## rubidium iron molybdate (space group P3̄m1, no. 164), +3% axial strain in the [11̄00] direction
LDA results
maximum spin magnetic moment on a single atom: 0.887 Bohr magnetons
E(ε) − E(0): 4.134 meV per atom
σ (uniaxial, tension positive): 3.054 GPa
measured: unstrained RbFeMo2O8 (P-3): ordered moment 3.9 μB (for Fe)

## CuGaS2 (space group Pmn21)
PBE results
enthalpy of formation: -0.52 eV atom⁻¹

## CsKGe₂Cl₆ (space group P4/mmm, no. 123)
PET-OMat-S+D3(BJ) (machine-learned potential) results
remark: without LO-TO splitting
highest-frequency Γ mode without LO–TO splitting: 240 cm^-1

## rock salt titanium monocarbide (space group Fm3̄m, no. 225), +0.75% (001) biaxial strain
PBEsol results
electronic density of states near the Fermi level (within about 0.2 eV): 0.151 states/eV per atom
Fermi velocity averaged over the Fermi surface: 5.616 10⁵ m/s
E(ε) − E(0): 2.000 meV per atom
average in-plane stress (tensile positive): 4.402 GPa

## Cu2ZnSnO4 (space group P-3m1), -0.8% biaxial strain in the (0001) plane
PBE results
remark: doubtful: the smearing may have much effect on the result
electronic density of states near the Fermi level (within about 0.2 eV): 0.574 states/eV per atom
maximum spin magnetic moment on a single atom: 0.001 Bohr magnetons

## MnSn (space group P4/mmm, no. 123)
r2SCAN results
electronic density of states near the Fermi level (within about 0.2 eV): 0.762 states/eV per atom
Fermi velocity averaged over the Fermi surface: 5.530 10⁵ m/s
spin polarization around the Fermi energy: -49.75 %
maximum spin magnetic moment on a single atom: 3.790 Bohr magnetons

## In₂GaAl₃N₆ (space group Cm, no. 8), -0.8% axial strain in the [010] direction
PBEsol results
remark: doubtful
hole effective mass mh* harmonically averaged over directions: 0.566 m_e

## CuAl (space group Fd3̄m, no. 227)
MACE-MPA-0 (machine-learned potential) results
remark: without LO-TO splitting
highest-frequency Γ mode without LO–TO splitting: 319 cm^-1

## MnFe₂Ni₃ (space group C2/m, no. 12)
MACE-MPA-0 (machine-learned potential) results
bulk modulus K: 151 GPa

## MgZnSc4O8 (space group F-43m), +2.4% uniaxial strain along [001]
PBEsol results
conduction-band effective mass: 0.55 m_e

## Cd₇SSe₂Te₄ (space group Cm, no. 8), +0.8% (001) biaxial strain
Stillinger-Weber (force field) results
E(ε) − E(0): 0.909 meV per atom
average in-plane stress (tensile positive): 0.598 GPa

## CoAuNi₂Si₄ (space group Pm, no. 6), -3% (001) biaxial strain
GFN1-xTB (tight binding) results
remark: doubtful: it relaxed to a cell whose proportions differ from the given one's by over 8%
E(ε) − E(0): 9.954 meV per atom
average in-plane stress (tensile positive): -3.731 GPa

## In₂STe₂, ultrathin sheet
PBE results
average nearest-neighbor distance: 2.822 angstrom
z_max − z_min of the atomic positions: 6.874 angstrom
length of lattice vector a: 4.106 angstrom
mean first-shell distance at the In site: 2.869 angstrom

## TaTi₃Si₃Ge (space group Pm, no. 6)
LDA results
electronic density of states near the Fermi level (within about 0.2 eV): 0.473 states/eV per atom

## NbWSe₄ (space group P3̄m1, no. 164)
rev-vdW-DF2 results
electronic density of states near the Fermi level (within about 0.4 eV): 0.411 states/eV per atom

## Ge2SiC (space group P3m1), at 16 GPa
r2SCAN results
remark: doubtful
electronic density of states near the Fermi level (within about 0.2 eV): 0.244 states/eV per atom

## SnGe₃S₄ (space group C2/m, no. 12)
PET-OMAD-S (machine-learned potential) results
V/N: 20.2 Å3/atom

## Al₂PAs (space group Pmn2₁, no. 31)
rev-vdW-DF2 results
computed band-gap energy: 1.47 eV

## Hf₆ZrTaN₈ (space group Fmm2, no. 42), +3% (100) biaxial strain
PBEsol results
length of lattice vector a: 6.119 angstrom
b-axis lattice constant: 11.11 angstrom
unit-cell parameter c: 11.08 angstrom
density ρ: 12.84 g/cm^3
average nearest-neighbor distance: 2.245 angstrom
smallest first-neighbour distance of nitrogen: 2.226 angstrom

## Li₃V₈ZnO₁₆ (space group P4̄m2, no. 115)
PBE+U results
magnetic moment: 0.00 Bohr magnetons per atom

## SnSi₂Ge₃ (space group I4̄m2, no. 119), -3% (001) biaxial strain
PBE0 results
remark: doubtful: the step to a band edge, which was taken from another method's bands, may not hold here
computed band-gap energy: 1.27 eV

## Ba2PbZr3O9 (space group P4/mmm), at 5 GPa
PBEsol results
length of lattice vector a: 4.129 angstrom
unit-cell parameter c: 12.38 angstrom
density ρ: 7.077 g/cm^3
average nearest-neighbor distance: 2.231 angstrom
smallest first-neighbour distance of zirconium: 2.041 angstrom
longest Zr bond length in the first coordination shell: 2.076 angstrom

## SnHg₃Se₂Te₂ (space group Pm, no. 6)
rVV10 results
V/N: 28.3 Å3/atom

## ScInO₃ (space group Pm3̄m, no. 221)
PBEsol results
enthalpy of formation: -1.85 eV atom⁻¹

## Ti₄Cr₂AlSn (space group R3̄m, no. 166)
SevenNet-l3i5 (machine-learned potential) results
stiffness matrix element C44: 19.68 GPa

## lead zirconate titanate 50/50 (space group R3m, no. 160)
PBEsol results
V/N: 13.3 Å3/atom

## InGaS₃ (space group R3c, no. 161), +3% (0001) biaxial strain
PBEsol results
E(ε) − E(0): 18.27 meV per atom
average in-plane stress (tensile positive): 4.708 GPa

## Be5Sc (space group P6/mmm), -1.5% biaxial strain in the (0001) plane, other dimensions held
LDA results
electronic density of states near the Fermi level (within about 0.2 eV): 0.281 states/eV per atom
E(ε) − E(0): 4.241 meV per atom
average in-plane stress (tensile positive): -4.629 GPa

## Hf₃CN₂ (space group P2₁/m, no. 11), +2% (001) biaxial strain
PET-OMAD-S (machine-learned potential) results
E(ε) − E(0): 13.24 meV per atom
average in-plane stress (tensile positive): 8.852 GPa

## copper zinc tin selenide (space group Fmm2, no. 42)
LDA results
V/N: 22.1 Å3/atom
measured: Cu2ZnSnSe4 (I-42m): volume 22.93 Å³/atom (diffraction)

## TiWAs₂ (space group Imm2, no. 44), +1% (010) biaxial strain
PET-OMat-S (machine-learned potential) results
remark: without LO-TO splitting
highest-frequency Γ mode without LO–TO splitting: 314 cm^-1

## PbTiCSn (space group P3m1, no. 156), at a pressure of 8 GPa
vdW-DF-cx results
electronic density of states near the Fermi level (within about 0.4 eV): 0.556 states/eV per atom